Simulation summary

Formula; Space group; System; Method; Remark; Result; expt.
TaMo; Pm-3m; +5.4% shear strain between [001] and [110]; PET-OMat-S (machine-learned potential); -; frequency of the lowest Γ-point optical mode (negative values denote imaginary frequencies) 215.9 1/cm; -
Ga2PAs; Pmn21; -1% biaxial strain in the (001) plane; GFN1-xTB (tight binding); -; frequency of the lowest Γ-point optical mode (negative values denote imaginary frequencies) 60.93 1/cm; -
α-cristobalite silica; P4₃2₁2; under +2.25% shear between [001] and [100]; DFT (LDA); -; "frequency of the lowest Γ-point optical mode (negative values denote imaginary frequencies) 45.83 1/cm; mean electronic dielectric constant ε∞ 2.316; direction-averaged n(0) 1.522"; "unstrained SiO2 (P43212): electronic permittivity 2.211 (in the basal plane); unstrained SiO2 (low-cristobalite, P41212): refractive index 1.487 (at 589 nm, 298 K, synthetic, mean index, white light, immersion)"
tetragonal lead zirconate (PbZrO₃); P4mm; (001) plane strained biaxially by +1%; PET-MAD-S 1.6 (machine-learned potential); -; frequency of the lowest Γ-point optical mode (negative values denote imaginary frequencies) -69.28 1/cm; -
alpha-KHF2; I4/mcm; +1.5% uniaxial strain along [110]; DFT (PBEsol); -; "frequency of the lowest Γ-point optical mode (negative values denote imaginary frequencies) 101.4 1/cm; mean electronic dielectric constant ε∞ 1.933; direction-averaged n(0) 1.390"; unstrained KHF2 (I4/mcm): refractive index 1.342 (single crystal, at 589 nm, along c)
L12 AuCu₃; Pm3̄m; uniaxial [001] strain of +3%; AM05; -; frequency of the lowest Γ-point optical mode (negative values denote imaginary frequencies) 106.2 1/cm; -
trigonal ordered Ga₀.₂₅Al₀.₇₅N; P3m1; uniaxial [0001] strain of -0.8%; PET-MAD-S 1.6+D3(BJ) (machine-learned potential); -; frequency of the lowest Γ-point optical mode (negative values denote imaginary frequencies) 137.1 1/cm; -
InGaPAs; R3m; -1.5% biaxial strain in the (0001) plane; PET-MAD-S 1.6 (machine-learned potential); -; frequency of the lowest Γ-point optical mode (negative values denote imaginary frequencies) 58.65 1/cm; -
tetragonal titanium dioxide (TiO₂); P4₂/nmc; -; PBE+U; -; frequency of the lowest Γ-point optical mode (negative values denote imaginary frequencies) -86.72 1/cm; -
orthorhombic SnSeO₅; Pnma; -; DFT (PBE); -; frequency of the lowest Γ-point optical mode (negative values denote imaginary frequencies) -189.4 1/cm; -
cubic cesium lithium molybdate; -; -; SevenNet-l3i5 (machine-learned potential); -; frequency of the lowest Γ-point optical mode (negative values denote imaginary frequencies) -75.09 1/cm; -
hexagonal ordered In₀.₅Ga₀.₅Se; P6̄m2; -; PBE+D4; -; frequency of the lowest Γ-point optical mode (negative values denote imaginary frequencies) 32.73 1/cm; -
tetragonal Ag₂PbSnTe₄; I4̄; -; PET-OMAD-S (machine-learned potential); -; frequency of the lowest Γ-point optical mode (negative values denote imaginary frequencies) 16.35 1/cm; -
V2MoNiSi2; R3m; -; PET-OMat-S (machine-learned potential); -; frequency of the lowest Γ-point optical mode (negative values denote imaginary frequencies) 117.0 1/cm; -
rhombohedral LaAlO3; R-3c; +2.4% uniaxial strain along [1-100]; DFT (LDA); -; "frequency of the lowest Γ-point optical mode (negative values denote imaginary frequencies) 52.13 1/cm; mean electronic dielectric constant ε∞ 4.731; direction-averaged n(0) 2.175"; "unstrained LaAlO3 (R-3c): refractive index 2 (at 1240 nm, spectroscopic ellipsometry); unstrained LaAlO3 (perovskite, R-3c): electronic permittivity 4.51 (single crystal, FTIR reflectivity with factorized TO-LO fit)"
4H-gold; -; -; DFT (PBEsol); -; frequency of the lowest Γ-point optical mode (negative values denote imaginary frequencies) 28.89 1/cm; -
hexagonal KPb₂PCl₂; P6̄m2; -; DFT (PBE); -; frequency of the lowest Γ-point optical mode (negative values denote imaginary frequencies) 37.32 1/cm; -
GdScSi4; I-4m2; -; MACE-MPA-0 (machine-learned potential); -; frequency of the lowest Γ-point optical mode (negative values denote imaginary frequencies) 30.49 1/cm; -
Mn3Co4; R-3m; -; PET-OMat-S (machine-learned potential); -; frequency of the lowest Γ-point optical mode (negative values denote imaginary frequencies) 83.12 1/cm; -
tantalum diselenide (TaSe₂); -; 2D slab; DFT (PBE); -; frequency of the lowest Γ-point optical mode (negative values denote imaginary frequencies) 130.5 1/cm; -
orthorhombic W₂MoVS₈; Pmm2; -; GFN1-xTB (tight binding); -; frequency of the lowest Γ-point optical mode (negative values denote imaginary frequencies) 19.26 1/cm; -
B20 CoSi; P213; -; SevenNet-l3i5 (machine-learned potential); -; frequency of the lowest Γ-point optical mode (negative values denote imaginary frequencies) 175.3 1/cm; -
trigonal ordered Ge₀.₂₅Si₀.₇₅; P3m1; (101̄0) plane strained biaxially by +1%; Tersoff (force field); -; frequency of the lowest Γ-point optical mode (negative values denote imaginary frequencies) 144.9 1/cm; -
monoclinic MnVAs₂Br₂; Pm; -; SevenNet-0 (machine-learned potential); doubtful: it relaxed to a cell whose proportions differ from the given one's by over 8%; frequency of the lowest Γ-point optical mode (negative values denote imaginary frequencies) 45.27 1/cm; -